Computed values

Within PBEsol, Ge3Si3C (space group Cm) is found to have an a of 12.33 Å, a lattice constant b of 3.681 Å and a c of 11.17 Å.
ordered HgS0.4Se0.4Te0.2 (space group Imm2) was studied in PBEsol, where its a equals 4.342 Å, its lattice constant b equals 4.342 Å, its c equals 30.35 Å, its ρ equals 7.849 g/cm^3, its mean NN distance equals 2.629 Å and its minimum distance between any two atoms equals 2.570 Å.
Within r²SCAN, ordered Sn0.25Ge0.5Si0.25O2 (space group P2) is found to have an a of 4.393 Å, a lattice constant b of 5.350 Å and a c of 4.820 Å.
yttrium monoaluminate (YAlO3) (space group Imma) was studied in PBEsol, where its a equals 5.197 Å, its lattice constant b equals 7.416 Å and its c equals 5.240 Å.
Within r²SCAN, Sb substituting for Ge (next to 4 Si) in Si5Ge4Sn (space group R3m) (8.33% Sb) is found to have an a of 4.014 Å, a c of 48.99 Å, an average bond length at the dopant site (4 nearest neighbors) of 2.606 Å and a ΔV/V (per-atom volumes) of 1.569 %.
Within PBE+D3(BJ), As substituting for C in Ti2CO2 (space group I-4m2) (1 in 5) is found to have an a of 3.307 Å, a c of 11.61 Å, an average bond length at the dopant site (4 nearest neighbors) of 2.592 Å and a ΔV/V (per-atom volumes) of 1.115 %.
Measurements on Co (P63/mmc) find a = 2.5 Å and a density of 8.9 g/cm³ (hexagonal, 298 K). hcp Co (space group P63/mmc) was studied in PBEsol, where its a equals 2.458 Å, its c equals 3.967 Å, its ρ equals 9.430 g/cm^3, its mean NN distance equals 2.439 Å and its minimum distance between any two atoms equals 2.439 Å.
RuNiGe2 (space group P21) was studied in PBE, where its a equals 4.753 Å, its lattice constant b equals 4.827 Å, its c equals 4.808 Å, its ρ equals 9.184 g/cm^3, its mean NN distance equals 2.445 Å and its β angle of the conventional unit cell equals 90.13 °.
Zr replacing Hf (Zr_Hf) in C15 HfW2 (1 of 8 replaced) was studied in PBEsol, where its a equals 7.546 Å, its average bond length at the dopant site (16 nearest neighbors) equals 3.167 Å and its ΔV/V (per-atom volumes) equals 0.186 %.
Co replacing Ni (Co_Ni) in MoNiSi (space group F-43m) (12.5% Co-doped) was studied in PBE, where its a equals 5.596 Å, its average bond length at the dopant site (8 nearest neighbors) equals 2.408 Å and its ΔV/V (per-atom volumes) equals -0.351 %.
Experiment gives Ba4In2S5Te2 (P4/mbm) a = 8.367, c = 11.04 Å (X-ray diffraction at room temperature). Ba4In2S5Te2 (space group P4/mbm) was studied in PBE, where its a equals 8.482 Å, its c equals 11.16 Å, its ρ equals 4.940 g/cm^3, its mean NN distance equals 2.772 Å and its minimum distance between any two atoms equals 2.472 Å.
Sc3BiO6 (space group R3) was studied in PBEsol, where its a equals 5.499 Å, its c equals 14.35 Å, its ρ equals 5.830 g/cm^3, its mean NN distance equals 2.092 Å and its mean bond length at the Sc site for 6-fold coordination equals 2.127 Å.
GaAlNAs (space group R3m) was studied in PBEsol, where its a equals 3.570 Å and its c equals 17.95 Å.
Within r²SCAN, ordered Sn0.2Ge0.8S0.2Te0.8 (space group Cm) is found to have an a of 7.221 Å, a lattice constant b of 4.169 Å and a c of 18.44 Å.
Within PBE+D3(BJ), NbWSe2Te2 (space group P3m1) is found to have an a of 3.455 Å and a c of 13.10 Å.
Se replacing S (Se_S) in corderoite (Hg3S2Cl2) (1 of 8 replaced) was studied in r²SCAN, where its a equals 9.069 Å, its average bond length at the dopant site (3 nearest neighbors) equals 2.528 Å and its ΔV/V (per-atom volumes) equals 0.600 %.
Within r²SCAN, Ta substituting for Mo in wulfenite (PbMoO4) (space group I41/a) (1 in 4) is found to have an a of 5.425 Å, a c of 11.85 Å, an average bond length at the dopant site (4 nearest neighbors) of 1.869 Å and a ΔV/V (per-atom volumes) of -2.872 %.
Cd replacing Li (Cd_Li) in ordered Na0.5Li0.5SbSe2 (space group Cm) (1 of 4 replaced) was studied in PBEsol, where its a equals 5.767 Å, its lattice constant b equals 5.759 Å, its c equals 11.67 Å, its average bond length at the dopant site (6 nearest neighbors) equals 2.848 Å and its ΔV/V (per-atom volumes) equals 0.080 %.
ordered NiGe0.5Si0.5 (space group Pmc2_1) was studied in PBE, where its a equals 3.450 Å, its lattice constant b equals 5.732 Å, its c equals 5.249 Å, its ρ equals 6.978 g/cm^3, its mean NN distance equals 2.317 Å and its minimum distance between any two atoms equals 2.289 Å.
Within PBEsol, B19GeAl4Sb24 (space group P3m1) is found to have an a of 7.570 Å and a c of 19.12 Å.
ordered ZnS0.6Se0.4 (space group Cm) was studied in PBEsol, where its a equals 6.689 Å, its lattice constant b equals 3.862 Å and its c equals 15.98 Å.
Within r²SCAN+D3(BJ), Mo2SSe3 (space group P3m1) is found to have an a of 3.268 Å and a c of 12.84 Å.
TaNbSSe3 (space group P3m1) was studied in PBE+D3(BJ), where its a equals 3.395 Å and its c equals 24.36 Å.
Within PBEsol, a (11-20) film of GaAlAs2 (about 8 Å thick ({110} on the underlying cubic axes)) is found to have an a of 6.964 Å, a lattice constant b of 6.968 Å, a mean NN distance of 2.438 Å and a thickness between the outermost atoms of 6.538 Å.
Bi substituting for Se (site 5 of 6) in Ga2Al2Se3S (space group P3m1) (1 in 18) was studied in PBE+D3(BJ), where its a equals 3.705 Å, its c equals 32.33 Å, its average bond length at the dopant site (3 nearest neighbors) equals 2.736 Å and its ΔV/V (per-atom volumes) equals 1.265 %.
Nb replacing Zr (Nb_Zr) in monoclinic zirconium(IV) oxide (12.5% Nb-doped) was studied in PBE, where its a equals 5.174 Å, its lattice constant b equals 5.222 Å, its c equals 5.377 Å, its average bond length at the dopant site (7 nearest neighbors) equals 2.139 Å and its ΔV/V (per-atom volumes) equals -0.845 %.
ordered Ge0.5Si4.5C (space group P1) was studied in r²SCAN, where its a equals 3.589 Å, its lattice constant b equals 6.287 Å and its c equals 9.518 Å.
P replacing Se (P_Se) in 1T-SnSSe (doped with 11.1% phosphorus and biaxially strained by +0.75% in the (0001) plane) was studied in PBE+D3(BJ), where its a equals 3.782 Å, its c equals 5.687 Å, its average bond length at the dopant site (3 nearest neighbors) equals 2.601 Å and its ΔV/V (per-atom volumes) equals -3.020 %.
Hf substituting for Na in NaAlGe (space group P4/nmm) (25% Hf) was studied in PBEsol, where its a equals 4.146 Å, its c equals 6.898 Å, its average bond length at the dopant site (13 nearest neighbors) equals 3.189 Å and its ΔV/V (per-atom volumes) equals -6.654 %.
Within PBEsol, Al replacing Zn (Al_Zn) in ordered Mg0.5Zn0.5O (space group I2_12_12_1) (-1% (100) epitaxial strain, dopant fraction 1/8) is found to have an a of 4.497 Å, a lattice constant b of 4.619 Å, a c of 9.100 Å, an average bond length at the dopant site (4 nearest neighbors) of 1.803 Å and a ΔV/V (per-atom volumes) of 0.193 %.
When Si2N2O (Cmc21) is measured, a = 8.843, b = 5.473, c = 4.835 Å (diffraction, on the paper's own axes) and the density is 2.84 g/cm³ (sinoite, calculated from X-ray cell). disilicon dinitride oxide (Si2N2O) (space group Cmc2_1) was studied in PBEsol, where its a equals 8.921 Å, its lattice constant b equals 5.518 Å, its c equals 4.865 Å, its ρ equals 2.779 g/cm^3, its mean NN distance equals 1.669 Å and its mean bond length at the Si site for 4-fold coordination equals 1.705 Å.
Within PBEsol, In replacing Si (In_Si) (next to 5 Ge, 1 Mo and 4 W) in ordered Mo0.25W0.75GeSi (space group I4mm) (25% In-doped) is found to have an a of 4.645 Å, a c of 16.51 Å, an average bond length at the dopant site (10 nearest neighbors) of 2.766 Å and a ΔV/V (per-atom volumes) of 5.194 %.